{"compound": "Au4 Ba1 La1", "space_group": "No. 191", "method": "HISS", "calculated Eg [eV]": 0.0}
{"compound": "LaVO4", "space_group": "I41/a", "method": "HSE06", "calculated Eg [eV]": 4.8, "experiment": "LaVO4 (P21/c): optical gap 3.4 eV (roughly, from a Tauc plot that assumes an indirect gap, at room temperature, by diffuse reflectance, on a polycrystal)"}
{"compound": "Ir1 Sn1 U1", "space_group": "No. 189", "system": "(10-10) facet, slab thickness = 18.9 Å", "method": "LDA", "calculated Eg [eV]": 0.0}
{"compound": "As2 Cl1 F1 Mg2 O8 Pb2", "space_group": "No. 5", "method": "HSE06", "calculated Eg [eV]": 4.5}
{"compound": "Ag2 Cu1 In4", "space_group": "No. 12", "method": "HSE06", "calculated Eg [eV]": 0.0}
{"compound": "Hf1 S1 Se3 Te2 Zr2", "space_group": "No. 8", "method": "LDA", "calculated Eg [eV]": 0.0}
{"compound": "P3 Y2 Zr1", "space_group": "No. 139", "system": "(1 0 0) facet, slab thickness = 3.9 Å", "method": "HSE06", "calculated Eg [eV]": 0.0}
{"compound": "Ni2 Sc2 Zr3", "space_group": "No. 12", "system": "(0 0 1) facet, slab thickness = 15.0 Å", "method": "HISS", "calculated Eg [eV]": 0.0}
{"compound": "Pt3 Sn1", "space_group": "No. 194", "system": "(0001) facet, slab thickness = 9.2 Å", "method": "HSE06", "calculated Eg [eV]": 0.0}
{"compound": "Mn1 Mo1 O6 Te1", "space_group": "No. 18", "method": "HSE06", "remark": "not the ground state", "calculated Eg [eV]": 2.9}
{"compound": "In4 Pd5 Zr1", "space_group": "No. 123", "method": "MS-B86bl", "calculated Eg [eV]": 0.0}
{"compound": "Al1 Cu4 Zn1", "space_group": "No. 12", "system": "(0 1 0) facet, slab thickness = 3.5 Å", "method": "PBEsol", "calculated Eg [eV]": 0.0}
{"compound": "PtAl3", "space_group": "Pnma", "system": "(110) surface, 7.6 Å film", "method": "r2SCAN+rVV10", "calculated Eg [eV]": 0.0}
{"compound": "Mg1 Te1", "space_group": "No. 225", "method": "r2SCAN+rVV10", "calculated Eg [eV]": 0.9, "experiment": "Mg1 Te1 (phase not stated): band gap 3.5 eV (approximate value)"}
{"compound": "Ag1 Rb2 Se4 V1", "space_group": "No. 70", "system": "(1 0 0) facet, slab thickness = 7.4 Å", "method": "HSE06", "calculated Eg [eV]": 0.3}
{"compound": "AuCu3-type UAl3", "system": "(1 1 1) facet, slab thickness = 12.2 Å", "method": "PBEsol+SOC", "remark": "not the ground state; doubtful", "calculated Eg [eV]": 0.0, "experiment": "bulk UAl3 (Pm-3m): band gap 0 eV (a metal, no gap)"}
{"compound": "In2ScPd3", "space_group": "P4/mmm", "method": "HSE06", "calculated Eg [eV]": 0.0}
{"compound": "Fe4 Rh5 Zn1", "space_group": "No. 123", "system": "(1 1 0) facet, slab thickness = 6.3 Å", "method": "HSE06", "calculated Eg [eV]": 0.0}
{"compound": "Hf1 Zr2", "space_group": "No. 191", "system": "(10-10) facet, slab thickness = 17.1 Å", "method": "HISS", "calculated Eg [eV]": 0.0, "experiment": "bulk Hf1 Zr2 (phase not stated): band gap 0 eV (a metal, no gap)"}
{"compound": "Ca1 Mg3", "space_group": "No. 194", "method": "HISS", "calculated Eg [eV]": 0.0}
{"compound": "Rh3 W1", "space_group": "No. 59", "method": "HSEsol", "calculated Eg [eV]": 0.0}
{"compound": "Pt1 Ta1", "space_group": "No. 123", "system": "(1 0 1) facet, slab thickness = 9.2 Å", "method": "HSE12s", "calculated Eg [eV]": 0.0, "experiment": "bulk Pt1 Ta1 (phase not stated): band gap 0 eV (a metal, no gap)"}
{"compound": "Cr3Pd", "space_group": "Pm-3n", "method": "PBEsol+SOC", "calculated Eg [eV]": 0.0}
{"compound": "S1 Se1 Zr1", "space_group": "No. 10", "system": "2D sheet, 1 layer thick", "method": "rVV10", "calculated Eg [eV]": 0.6, "experiment": "bulk S1 Se1 Zr1 (alloy, P-3m1): band gap 1.32 eV (optical absorption)"}
{"compound": "V7Pt", "space_group": "I4/mmm", "system": "(100) surface, 6.3 Å film", "method": "PBEsol", "calculated Eg [eV]": 0.0}
{"compound": "Cu1 K5 Sb2", "space_group": "No. 166", "method": "HISS", "calculated Eg [eV]": 1.8}
{"compound": "Co6 Fe1 Ga5", "space_group": "No. 65", "system": "(0 1 0) facet, slab thickness = 12.1 Å", "method": "PBEsol+DMFT", "calculated Eg [eV]": 0.0}
{"compound": "LiFeSi2O6 pyroxene", "space_group": "No. 15", "method": "HSE06", "remark": "not the ground state; doubtful: two programs disagree under PBEsol", "calculated Eg [eV]": 4.0}
{"compound": "Cr1 Pt2 V1", "space_group": "No. 123", "method": "LDA", "remark": "doubtful", "calculated Eg [eV]": 0.0}
{"compound": "V3W6Cr2", "space_group": "C2/m", "system": "(110) surface, 8.5 Å film", "method": "HSE06", "calculated Eg [eV]": 0.0}
{"compound": "Ge1 Se2 Sn1", "space_group": "No. 11", "method": "HISS", "calculated Eg [eV]": 1.4}
{"compound": "Cl1 K1 O1 Rb2", "space_group": "No. 63", "system": "(1 0 0) facet, slab thickness = 8.2 Å", "method": "HSE06", "calculated Eg [eV]": 1.2}